{"compound": "trigonal HgMg2Pt2Si2Tl", "space_group": "P3m1, trigonal", "system": "biaxially strained by +1.6% in the (0001) plane", "method": "DFT-PBE", "cell volume per atom [Å^3/atom]": 21.2}
{"compound": "rhombohedral AlCuSSe", "space_group": "R3m, rhombohedral", "method": "DFT-r2SCAN", "cell volume per atom [Å^3/atom]": 20.2}
{"compound": "tetragonal Cl6Cs2GeSn", "space_group": "P4/mmm, tetragonal", "method": "PET-MAD-S 1.6 (machine-learned potential)", "cell volume per atom [Å^3/atom]": 32.1}
{"compound": "rhombohedral FeNi2Pt", "space_group": "R-3m, rhombohedral", "system": "under uniaxial strain of -1% in the [0001] direction", "method": "DFT-PBEsol", "cell volume per atom [Å^3/atom]": 12.0}
{"compound": "trigonal AlAsBN", "space_group": "P3m1, trigonal", "method": "DFT-PBEsol", "cell volume per atom [Å^3/atom]": 12.4}
{"compound": "cristobalite-type BAsO4", "space_group": "I-4", "method": "DFT (LDA)", "cell volume per atom [Å^3/atom]": 11.0, "expt.": "volume = 11.26 Å³/atom (diffraction)"}
{"compound": "CsCl-type LiPd", "space_group": "Pm-3m, cubic", "method": "DFT-r2SCAN", "cell volume per atom [Å^3/atom]": 13.0, "expt.": "volume = 13.19 Å³/atom (diffraction)"}
{"compound": "rhombohedral AlInO3", "space_group": "R32, rhombohedral", "system": "under uniaxial strain of +2.25% in the [0001] direction", "method": "DFT-PBEsol", "cell volume per atom [Å^3/atom]": 10.7}
{"compound": "monoclinic Mg2SSe", "space_group": "Cm, monoclinic", "method": "DFT-PBEsol", "cell volume per atom [Å^3/atom]": 24.3}
{"compound": "ZrGeSi2O8", "space_group": "C2", "system": "-1.5% biaxial strain in the (100) plane", "method": "rigid-ion Morse (force field)", "cell volume per atom [Å^3/atom]": 15.6}
{"compound": "trigonal C3HfTaV", "space_group": "P3m1, trigonal", "method": "DFT-PBE", "cell volume per atom [Å^3/atom]": 11.0}
{"compound": "tetragonal O4TiV", "space_group": "I-4m2, tetragonal", "system": "biaxially strained by -2.4% in the (110) plane", "method": "DFT-PBEsol", "cell volume per atom [Å^3/atom]": 10.7}